Simulation summary

* (110) fluorite-type NiSi2 surface, d_slab = 9.6 Å: LDA (remark: doubtful) density of states within about 0.2 eV of the Fermi level 0.336 states/eV per atom
* (110) TiCrN2 surface in P4/mmm, No. 123, d_slab = 8.3 Å: GGA-PBEsol mean distance to the nearest neighbour 2.016 Å, distance between the film's outermost nuclei 6.319 Å, shortest distance between two atoms 1.940 Å
* Pd5CdAs in P4/mmm, No. 123, Si at the As position (SiAs), 1/4 substitution: PET-MAD-S 1.6 (machine-learned potential) substitution energy -0.73 eV
* (110) SiO2 surface in I-4, No. 82, d_slab = 18.5 Å: PET-OMat-S+D3(BJ) (machine-learned potential) surface energy 1.70 J/m² [experiment: SiO2 (phase not stated): mean surface energy 0.3 J/m²]
* Ta2MoCo in Fm-3m, (110) surface, 6.6 Å film: EAM (force field) surface energy 2.04 J/m²
* WMoS2Se2 in Cm, No. 8, ultrathin sheet, layer count 1: LDA electron affinity 4.17 eV
* (001) B1 RbBr surface, d_slab = 17.0 Å: GGA-PBE theoretical smallest direct gap 4.166 eV [experiment: bulk RbBr (rocksalt, Fm-3m): band gap 7.4 eV]
* P-AuBr: PBE+D3(BJ) volume 27.3 Å³ per atom [experiment: volume 28.02 Å³/atom (diffraction)]
* RhCo2 in P-3m1, No. 164: r²SCAN net magnetic moment 1.36 μB per atom
* Cs2Rb2Au7Sn2 in R3m, No. 160: LAK (remark: doubtful: it includes the strain energy of another functional's geometry) energy of mixing from Cs4Au7Sn2 and Rb4Au7Sn2 in the R-3m structure 0.408 meV/atom
* MnPSe3 in C2/m, No. 12, ultrathin sheet, 2-layer: LDA density of states within about 0.2 eV of the Fermi level 0.420 states/eV per atom, spin polarisation near the Fermi level 55.05 %, largest spin moment on one atom 3.932 μB
* NiIrGe in P4/nmm, No. 129, Co at the Ni position (CoNi), 25% Co-doped: GGA-PBE spin polarisation near the Fermi level -18.35 %, net spin moment of the cell 2.03 μB, largest spin moment on one atom 1.208 μB